Simulation summary

According to PBEsol, an ultrathin sheet of InSbSe$_3$ (in the BiSbSe$_3$ lattice) (remark: doubtful) has an IP of 5.45 eV.
According to GW (G0W0 from PBE), gamma-CuBr [F-43m] (-1% biaxial strain in the (111) plane) has a calculated E$_{gap}$ of 1.25 eV. In experiments on unstrained CuBr (F-43m), the band gap is 2.94 eV (298 K).
At the PBEsol level, ordered KTa$_{0.5}$Nb$_{0.5}$O$_3$ [#123] shows a mean atomic volume of 12.7 A^3/atom.
At the GLLB-SC level, a sheet of WMoS2Te2 shows a calculated E$_{gap}$ of 1.77 eV.
According to SCAN, Al$_2$B$_2$N$_3$P [#25] (under 2 GPa pressure) has a m$_h$* (harmonic average over directions) of 0.846 mₑ.
According to r2SCAN, Sc4InN5 [R-3m] (+1% biaxial strain in the (0001) plane) has a conduction-band effective mass of 0.42 mₑ.
At the PBEsol level, ordered Hf$_{0.5}$Ti$_{0.5}$N [#5] (ε$_{biax}$ = -2.4% in the (001) plane) shows a mean atomic volume of 10.1 A^3/atom.
According to PBEsol, Ge3Si3N8 [C2] (-2% uniaxial strain along [001]) has a total energy per atom referenced to zero strain of 2.604 meV per atom and an applied uniaxial stress (σ > 0 for tension) of -3.926 GPa.
At the LDA level, an ultrathin sheet of ordered VSe$_{1.5}$S$_{0.5}$ (remark: doubtful) shows a work function Φ of 5.16 eV.
At the HSE06@PBE level, Ag2TaNbO6 [R-3] (+1% uniaxial strain along [0001]) shows a calculated E$_{gap}$ of 3.39 eV.
At the r2SCAN+rVV10 level, double perovskite Ba2CoWO6 (+1.5% (001) biaxial strain, out-of-plane dimension fixed) (remark: doubtful: the cells may be in different spin or electronic states, so their differences needn't come from the stated change) shows a DOS within ~0.2 eV of E$_F$ of 0.316 states/eV per atom.
According to PBE, Ga$_2$AlBAs$_4$ [#156] (-1.5% [1$\bar{1}$00] uniaxial strain) has a total energy per atom referenced to zero strain of 1.601 meV per atom and an applied uniaxial stress (σ > 0 for tension) of -1.639 GPa.
According to r2SCAN+D3(BJ), HfPtS$_4$ (hafnium platinum sulfide) [#10] has a mean atomic volume of 20.5 A^3/atom.
According to PBEsol, Nb$_2$AlC MAX phase (ε$_{biax}$ = -1% in the (11$\bar{2}$0) plane) has a unit cell dimension a of 3.072 Å, a length of lattice vector c of 13.71 Å, a calculated density of 6.607 g cm⁻³, an average nearest-neighbor distance ⟨d$_{NN}$⟩ of 2.323 Å, a shortest Nb–neighbor distance in the first coordination shell of 2.155 Å and a longest Nb bond length in the first coordination shell of 2.167 Å. Measurements on unstrained Nb2AlC (P63/mmc) find a = 3.107, c = 13.888 Å (X-ray diffraction) and a density of 6.5 g/cm³ (theoretical density from lattice parameters).
At the PET-OMAD-S+D3(BJ) (machine-learned potential) level, CdZrCSe [#156] (remark: without LO-TO splitting) shows a highest optical phonon frequency at Γ of 698 cm⁻¹.
At the HSE06@PBE level, an ultrathin sheet of ordered W$_{0.5}$Mo$_{0.5}$Se$_{0.5}$STe$_{0.5}$ shows a calculated E$_{gap}$ of 2.02 eV.
At the MACE-MPA-0 (machine-learned potential) level, Hf$_2$NbO$_6$ (hafnium niobium oxide) [#164] shows a mean atomic volume of 10.8 A^3/atom.
At the PBEsol level, RbMnSb (rubidium manganese antimonide) [#129] (ε$_{biax}$ = +1.5% in the (001) plane) shows a magnetic moment per atom of 0.00 μB per atom.
According to PW91, TiZrO4 [Cmmm] has a calculated min. direct gap of 2.160 eV. In experiments on TiZrO4 (alloy, Pbcn), the band gap is 3.65 eV (diffuse reflectance at room temperature).
At the PBEsol level, ordered NiGe$_{0.25}$Si$_{0.75}$ [#146] shows a DOS within ~0.2 eV of E$_F$ of 0.345 states/eV per atom.
At the PBE level, ordered Hg$_{0.8}$Mg$_{0.2}$Se$_{0.2}$Te$_{0.8}$ [#82] (-0.75% [110] uniaxial strain) shows a total energy per atom referenced to zero strain of 0.152 meV per atom and an applied uniaxial stress (σ > 0 for tension) of -0.187 GPa.
According to rigid-ion Morse (force field), GeSi$_2$O$_6$ [#5] (ε$_{biax}$ = +1% in the (001) plane) has a total energy per atom referenced to zero strain of 0.631 meV per atom and a mean in-plane stress (negative in compression) of 0.748 GPa.
According to r2SCAN, KAgPdBr$_4$ (potassium silver palladium bromide) [#47] has a calculated E$_{gap}$ of 1.04 eV.
At the HSE06 level, TiPdTe$_2$S$_2$ [#10] shows a calculated E$_{gap}$ of 0.00 eV.
At the CHGNet 0.3.0 (machine-learned potential) level, Ba$_4$FeNiO$_8$ (barium iron nickel oxide) [#7] shows an incompressibility of 45 GPa.
According to PBEsol, AlPb2PS6 [Fm-3m] has a mean atomic volume of 19.6 A^3/atom.
At the r2SCAN+rVV10 level, L10 NiAu (non-spin-polarized) (remark: doubtful) shows a DOS within ~0.4 eV of E$_F$ of 1.077 states/eV per atom.
At the PBEsol level, ordered RuGe$_{0.25}$Si$_{0.75}$ [#146] (+3% [0001] uniaxial strain) shows a unit cell dimension a of 6.610 Å, a length of lattice vector c of 8.502 Å, a calculated density of 8.688 g cm⁻³, an average nearest-neighbor distance ⟨d$_{NN}$⟩ of 2.396 Å, a shortest Ge–neighbor distance in the first coordination shell of 2.468 Å and a longest Ge bond length in the first coordination shell of 2.969 Å.
At the LDA level, elpasolite Cs$_2$LiYCl$_6$ (under 6 GPa pressure) shows a static dielectric constant κ of 7.1.
According to PBE, HfTaSSe3 [P3m1] has a DOS within ~0.2 eV of E$_F$ of 0.413 states/eV per atom.
At the PBE level, ordered Hf$_{0.5}$Zr$_{0.5}$NbN$_2$ [#47] (ε$_{biax}$ = +2.25% in the (100) plane) shows a DOS within ~0.2 eV of E$_F$ of 0.460 states/eV per atom, a total energy per atom referenced to zero strain of 14.40 meV per atom and a mean in-plane stress (negative in compression) of 9.659 GPa.
According to r2SCAN+SOC, AgPbAs [P42/mmc] (at 6 GPa) has a DOS within ~0.2 eV of E$_F$ of 0.250 states/eV per atom.